Formula & Space group & System & Method & Remark & Result & experimental value \\
\hline
B2 CoFe & Pm3̄m, No. 221 & - & LAK & - & maximum spin magnetic moment on a single atom 3.108 Bohr magnetons & ordered moment = 3.05 μB (ordered CsCl type, for Fe, approximate) \\
ClIIn₂ & C2/m, No. 12 & - & GGA-PBEsol & doubtful & ε(0) 40 & - \\
PbSnSe2Te & R3m & sheet, 1 layer & rVV10 & - & formation energy per atom -0.2 eV/atom & - \\
monoclinic gallium(III) oxide & - & (100) surface, 11.9 Å thick & LDA & - & electron affinity 5.2 eV & electron affinity = 4 eV (single crystal, (100) face, photoemission spectroscopy) \\
Ge₂STe & Cm, No. 8 & - & MS2 & doubtful: it includes the strain energy of another functional's geometry & formation energy per atom -0.1 eV/atom & - \\
Sb₄Se₃Te₃ & C2/m, No. 12 & (010) surface, 8.3 Å thick & GGA-PBE & - & E_vac − E_VBM 5.0 eV & - \\
NbS₂Sn & P6₃/mmc, No. 194 & point defect P_S, on 1 of 16 sublattice sites & GGA-PBEsol & - & substitution energy E_sub 1.5 eV & - \\
Al₃AsBi₃In & Cm, No. 8 & (010) surface, 8.9 Å thick & GGA-PBEsol & - & electron affinity 4.0 eV & - \\